First-principles data

Q: What does r2SCAN+D4 give for (PBr3)(P4O9) (R3m)?
A: The V/N is 20.7 Å³ per atom.

Task: estimate the optB86b-vdW result for Fr2PtTe2 (Immm).
Answer: calculated E_gap 0.75 eV

Task: estimate the r2SCAN+rVV10 result for SrYAuTe3 (Cmcm).
Answer: incompressibility 44 GPa

Q: What does r2SCAN+rVV10 give for TaTe2Cl6 (C2/m)?
A: The formation enthalpy is -1.21 eV per atom.

Q: What does r2SCAN give for U3CS (P3m1) (remark: the magnetic order is undecided)?
A: The net magnetic moment μ is 0.00 μB per atom.

Q: What does PBE give for CrMoF6 (Fm-3m)?
A: The formation enthalpy is -2.43 eV per atom.

Q: What does r2SCAN+rVV10 give for Be3HCl5 (C2/m)?
A: The V/N is 20.7 Å³ per atom.

Task: estimate the r2SCAN+U result for MnPdF3 (P4/mmm).
Answer: crystal density 5.34 g cm⁻³, decomposition energy (negative if stable) 394 meV atom⁻¹ and total density of states (TDOS) at E_F 0.49 per eV per atom

Q: What does r2SCAN+rVV10 give for ZrOF2 (P4/mmm)?
A: The crystal density is 3.48 g cm⁻³, the decomposition energy (negative if stable) is 195 meV atom⁻¹ and the cohesive energy (E_coh) is 6.44 eV per atom.

Q: What does r2SCAN give for Li3SrOsN3 (R-3)?
A: The net magnetic moment μ is 0.00 μB per atom.

Task: estimate the r2SCAN+U result for NaYFe2O4 (C2/m).
Answer: V/N 13.1 Å³ per atom

Task: estimate the r2SCAN result for Ca2EuUN4 (I4/mmm).
Answer: V/N 15.2 Å³ per atom

Q: What does r2SCAN+U+rVV10 give for MgMnF4 (P21/c)?
A: The calculated direct gap E_g^dir is 4.36 eV.

Task: estimate the r2SCAN+U result for Rb2MgCoF6 (P4/mmm).
Answer: highest magnetic moment on any atom 2.64 Bohr magnetons, spontaneous magnetization 0.00 T and E(lowest non-FM order) − E(FM) -31 meV per magnetic atom

Task: estimate the r2SCAN+rVV10 result for MgMnS2 (P-6m2).
Answer: V/N 17.3 Å³ per atom

Q: What does r2SCAN+rVV10 give for PbO (Ibam)?
A: The calculated E_gap is 2.44 eV.
Experiment gives PbO (litharge (α, tetragonal), P4/nmm) a band gap of 1.9 eV.

Q: What does PBE give for KIr2O6 (Fd-3m)?
A: The highest magnetic moment on any atom is 0.19 Bohr magnetons, the spontaneous magnetization is 0.10 T, the unsigned degree of spin polarisation at E_F is 33 % and the E(lowest non-FM order) − E(FM) is 8.3 meV per magnetic atom.

Task: estimate the HSE06+D3 result for CuBr2 (C2/m).
Answer: V/N 24.5 Å³ per atom
Experiment gives CuBr2 (C2/m) a volume of 25.58 Å³/atom (293 K, diffraction).

Q: What does PBE give for rock-salt MgO?
A: The V/N is 9.6 Å³ per atom.
In experiments on it, the volume is 9.34 Å³/atom (diffraction).

Task: estimate the r2SCAN result for Zr8Co9Sb8 (F-43m).
Answer: V/N 18.1 Å³ per atom

Task: estimate the GW (G₀W₀@HSE06) result for K2PdI3Cl (Amm2).
Answer: calculated E_gap 2.98 eV

Q: What does r2SCAN give for AlB2-type VB2?
A: The V/N is 7.8 Å³ per atom.
Experimentally, VB2 (P6/mmm) has a volume of 7.82 Å³/atom (diffraction).

Task: estimate the HSE06 result for K3InP2 (Ibam).
Answer: calculated E_gap 1.54 eV

Task: estimate the r2SCAN result for Ba3IBr2F3 (P4/nmm).
Answer: V/N 26.9 Å³ per atom

Task: estimate the r2SCAN result for Th3P4-type La3Se4.
Answer: net magnetic moment μ 0.00 μB per atom

Task: estimate the HSE06 result for RbFeTe2 (I-4m2).
Answer: V/N 34.4 Å³ per atom

Task: estimate the HSE06 result for LiAuF4 (I4/mcm).
Answer: calculated direct gap E_g^dir 3.98 eV

Task: estimate the r2SCAN+rVV10 result for Cs2Cu3SnF12 (R-3m) (remark: the magnetic order is undecided).
Answer: highest magnetic moment on any atom 0.76 Bohr magnetons, spontaneous magnetization 0.04 T and E(lowest non-FM order) − E(FM) -32 meV per magnetic atom
In the lab, Cs2Cu3SnF12 (monoclinic low-temperature phase, P21/c) shows an ordered moment of 0.52 μB (for Cu, 10 K, neutron powder diffraction).

Q: What does r2SCAN+U give for SrMn3O4 (Pm-3n)?
A: The crystal density is 5.00 g cm⁻³ and the decomposition energy (negative if stable) is 229 meV atom⁻¹.

Task: estimate the r2SCAN result for HfMo2N (P4/nmm).
Answer: V/N 13.8 Å³ per atom

Q: What does r2SCAN+rVV10 give for Be3As2 (Ia-3)?
A: The formation enthalpy is -0.14 eV per atom.

Q: What does r2SCAN give for PbSnO3 (R-3)?
A: The V/N is 17.4 Å³ per atom.
Experiment gives PbSnO3 (Fd-3m) a volume of 15.39 Å³/atom (diffraction).